Computed values

LaMgY (No. 107), Cd-on-Mg substitution (Cd_Mg), 1 of 9 replaced | r²SCAN | substitution energy E_sub -0.51 eV
AlGaS3 (No. 36), ultrathin sheet, 1L | LDA | electron affinity (EA) 4.11 eV
La4SSbTe2 (No. 10) | r2SCAN+SOC | DOS within ~0.4 eV of EF 0.512 states/eV per atom
Rb2CoI4 (P21/m), neutral I vacancy (site 1 of 3), 28-atom cell | r²SCAN | calculated largest spacing between adjacent energy levels near the Fermi level 0.460 eV | calculated highest occupied to lowest unoccupied eigenvalue gap 0.125 eV
TlPdF3 (Pm-3m), neutral F interstitial, 40-atom cell, from the pure elements | OFR2 (remark: doubtful: it includes the strain energy of another functional's geometry) | defect formation enthalpy ΔHf -0.85 eV
Ir4Ru (No. 87), (110) surface, 4.3 Å thick film | r²SCAN | surface energy γ 3.52 J/m2
Al2Ti (No. 59) | PET-OMat-S (machine-learned potential) | atomic volume 16.5 Å3/atom; vs measured: Al2Ti (Cmmm): volume = 16.09 Å³/atom (diffraction)
chromium monosilicide (No. 129), (100) surface, 10.5 Å thick film | PBEsol | surface energy γ 2.93 J/m2